1. monoclinic MgAg2GeSe4 in No. 5: DFT (r2SCAN) 50th-percentile optical transition energy 4.826 eV
2. triclinic MnTe5F in No. 2: hybrid DFT (HSE06) (remark: doubtful: it includes the strain energy of another functional's geometry) heat of formation -0.53 eV per atom
3. monoclinic BaTiS4 (barium titanium sulfide) in No. 15, -1% biaxial strain parallel to (100): WC (remark: doubtful) hole conductivity effective mass (directional harmonic mean) 1.029 m_e
4. monoclinic Sn2P3O10 in No. 8: DFT-PBEsol (remark: doubtful: the average over energy may be far from the value at the Fermi level itself, and can even change the other way) density of states within about 0.4 eV of the Fermi energy 0.217 states/eV per atom
5. Ba2InGaO5 in Cm, +0.5% biaxial strain in the (001) plane: DFT-PBEsol electron band mass 0.32 m_e
6. rhombohedral ZrTiPt2Si2 (zirconium titanium platinum silicide) in No. 160: DFT-PBEsol C33 283.5 GPa, C44 62.49 GPa, ν_H 0.322, speed of sound (longitudinal, polycrystalline) 5.383 km/s, isotropic aggregate V_S 2.758 km/s, Debye temperature Θ_D from the average sound velocity 353.6 K
7. zinc-blende CdSe: DFT-PBEsol average volume per atom 28.0 Å3/atom; vs expt.: CdSe (P63mc): volume = 28.05 Å³/atom (diffraction)
8. orthorhombic intermetallic LaNi2Al5 in No. 71: DFT (r2SCAN) theoretical energy gap 0.00 eV
9. rhombohedral MgSnBr6 (magnesium tin bromide) in No. 148: hybrid DFT (HSE06) C33 53.11 GPa, C44 18.01 GPa, speed of sound (longitudinal, polycrystalline) 3.064 km/s, isotropic aggregate V_S 1.827 km/s, Debye temperature Θ_D from the average sound velocity 195.6 K
10. WV2S6 in C2/m: PBEsol+DMFT largest local d moment surviving at long times in the paramagnet 0.228 μ_B, maximum short-time (τ = 0) d-shell moment 1.798 μ_B, effective mass enhancement 1.190
11. triclinic RbNbI5Cl in No. 1: DFT-PBEsol cell length a 6.761 Å, b 6.912 Å, cell length c 6.950 Å, theoretical density 4.664 g/cm³, average nearest-neighbor distance 2.764 Å
12. triclinic C6H5IN2 in No. 2: DSH theoretical energy gap 3.42 eV
13. monoclinic NaLiScSbS4 in No. 10: hybrid DFT (HSE06) cell length a 6.723 Å, b 3.806 Å, cell length c 6.688 Å, theoretical density 3.336 g/cm³, average nearest-neighbor distance 2.660 Å, β angle of the conventional unit cell 109.1 degrees
14. orthorhombic In7P3As3Sb in No. 44: DFT-PBEsol K_0 57 GPa
15. orthorhombic intermetallic MgRuGa in No. 38: DFT-PBEsol heat of formation -0.22 eV per atom
16. monoclinic LiGaSTe in No. 9: PET-MAD-S 1.6 (machine-learned potential) average volume per atom 24.6 Å3/atom